First-principles data

We ran DFT-LDA on the epsilon-Au<sub>3</sub>In (100) surface (7.0 Å thick film) and found that its density of states within about 0.2 eV of the Fermi level is 0.429 states/eV per atom.
We ran r²SCAN on the SbTe<sub>2</sub>I (001) surface (space group #51) (5.7 Å thick film) and found that its density of states within about 0.2 eV of the Fermi level is 0.270 states/eV per atom.
We ran r²SCAN on Ru2ZnGe (space group P4/mmm) and found that its density of states within about 0.2 eV of the Fermi level is 0.975 states/eV per atom and its mean Fermi velocity is 3.784 10⁵ m/s.
We ran GGA-PBE on Sn<sub>3</sub>CGe<sub>2</sub> (space group #156) (remark: doubtful) and found that its density of states within about 0.2 eV of the Fermi level is 0.115 states/eV per atom.
When L12 PdCu<sub>3</sub> is calculated with PW91, the density of states within about 0.2 eV of the Fermi level is 0.369 states/eV per atom and the mean Fermi velocity is 7.176 10⁵ m/s.
When hcp Mg is calculated with GGA-PBE, the density of states within about 0.2 eV of the Fermi level is 0.377 states/eV per atom and the mean Fermi velocity is 9.952 10⁵ m/s.
When Ni (Fm-3m) is measured, the ordered moment is 0.6 μB (for Ni, reduced to saturation at 0 K). We ran revPBE on face-centered cubic Ni and found that its density of states within about 0.2 eV of the Fermi level is 1.601 states/eV per atom, its mean Fermi velocity is 2.971 10⁵ m/s, its spin polarisation near the Fermi level is -79.45 % and its largest spin moment on one atom is 0.658 μB.
When the Hf<sub>3</sub>As<sub>2</sub>S<sub>3</sub> (10-10) surface (space group #189) (18.5 Å thick film) is calculated with GGA-PBEsol, the density of states within about 0.2 eV of the Fermi level is 0.147 states/eV per atom.
We ran r²SCAN on Sn<sub>4</sub>As<sub>3</sub> (space group #166) (remark: doubtful) and found that its density of states within about 0.2 eV of the Fermi level is 0.329 states/eV per atom.
We ran GGA-PBE on the W<sub>2</sub>CoNi (110) surface (space group #47) (4.3 Å thick film) and found that its density of states within about 0.2 eV of the Fermi level is 1.218 states/eV per atom.
When B2 PdAl (space group Pm-3m) is calculated with RPBE, the density of states within about 0.2 eV of the Fermi level is 0.325 states/eV per atom and the mean Fermi velocity is 10.39 10⁵ m/s.
When the RuFe<sub>2</sub> (001) surface (space group #69) (12.4 Å thick film) is calculated with GGA-PBE, the density of states within about 0.2 eV of the Fermi level is 1.217 states/eV per atom, the spin polarisation near the Fermi level is 5.07 % and the largest spin moment on one atom is 2.802 μB.
We ran AM05 on the rocksalt CdO (001) surface (11.8 Å thick film) (remark: doubtful) and found that its density of states within about 0.2 eV of the Fermi level is 0.054 states/eV per atom.
We ran GGA-PBEsol on the (010) surface of ZrGa2 (space group Cmmm) (6.5 Å film) and found that its density of states within about 0.2 eV of the Fermi level is 0.380 states/eV per atom.
When the (100) surface of CoCuSi2 (space group Pmn21) (6.8 Å film) is calculated with GGA-PBE, the density of states within about 0.2 eV of the Fermi level is 0.546 states/eV per atom.
When the KCo<sub>2</sub>SbAs (100) surface (space group #107) (3.8 Å thick film) is calculated with GGA-PBEsol, the density of states within about 0.2 eV of the Fermi level is 1.339 states/eV per atom.
When the NbW (010) surface (space group #67) (4.6 Å thick film) is calculated with DFT-LDA, the density of states within about 0.2 eV of the Fermi level is 1.200 states/eV per atom.
When the (11-20) surface of ZrWN2 (space group P-6m2) (3.6 Å film) is calculated with GGA-PBE, the density of states within about 0.2 eV of the Fermi level is 0.535 states/eV per atom.
We ran GGA-PBE on Ni2Cu3 (space group R-3m) and found that its density of states within about 0.2 eV of the Fermi level is 0.718 states/eV per atom.
When Li (space group #229) is calculated with r²SCAN, the density of states within about 0.2 eV of the Fermi level is 0.438 states/eV per atom and the mean Fermi velocity is 9.322 10⁵ m/s.
When the (010) surface of CoPtCu5 (space group Cm) (5.2 Å film) is calculated with GGA-PBEsol, the density of states within about 0.2 eV of the Fermi level is 0.678 states/eV per atom, the spin polarisation near the Fermi level is -52.53 % and the largest spin moment on one atom is 1.791 μB.
We ran PW91 on the (100) surface of Pt2GeSi (space group Pmn21) (9.1 Å film) (remark: doubtful) and found that its density of states within about 0.2 eV of the Fermi level is 0.398 states/eV per atom.
We ran r2SCAN+D3(BJ) on the face-centered cubic Au (111) surface (7.1 Å thick film) and found that its density of states within about 0.2 eV of the Fermi level is 0.292 states/eV per atom.
We ran GGA-PBE on ordered Ga<sub>0.25</sub>Al<sub>0.75</sub> (space group #11) and found that its density of states within about 0.2 eV of the Fermi level is 0.394 states/eV per atom.
When the TiNbC<sub>2</sub> (11-20) surface (space group #166) (4.6 Å thick film) is calculated with GGA-PBE, the density of states within about 0.2 eV of the Fermi level is 0.573 states/eV per atom.
We ran GGA-PBEsol on the (11-20) surface of LaCuO3 (space group R-3c) (11.0 Å film) (remark: doubtful: the cells may differ in a second way, such as a distortion that only some of them made, so their differences needn't come from the stated change) and found that its density of states within about 0.2 eV of the Fermi level is 0.355 states/eV per atom.
We ran GGA-PBEsol on the (111) surface of L12 Pd3Au (space group Pm-3m) (9.1 Å film) (remark: doubtful) and found that its density of states within about 0.2 eV of the Fermi level is 1.520 states/eV per atom.
We ran PW91 on the RuIr (11-20) surface (space group #166) (6.8 Å thick film) and found that its density of states within about 0.2 eV of the Fermi level is 1.400 states/eV per atom.
We ran PBE+D3(BJ) on a 2D slab of ZrTe<sub>2</sub> (space group #164) (layer count 4) and found that its density of states within about 0.2 eV of the Fermi level is 0.335 states/eV per atom.
We ran r²SCAN on the TiAl (010) surface (space group #12) (4.4 Å thick film) and found that its density of states within about 0.2 eV of the Fermi level is 0.821 states/eV per atom.
When the (11-20) surface of CoCu3 (space group R-3m) (5.0 Å film) is calculated with GGA-PBEsol, the density of states within about 0.2 eV of the Fermi level is 0.721 states/eV per atom, the spin polarisation near the Fermi level is -41.92 % and the largest spin moment on one atom is 1.789 μB.
We ran SCC-DFTB (tight binding) on the 4H-Ag (0001) surface (16.5 Å thick film) and found that its density of states within about 0.2 eV of the Fermi level is 0.343 states/eV per atom.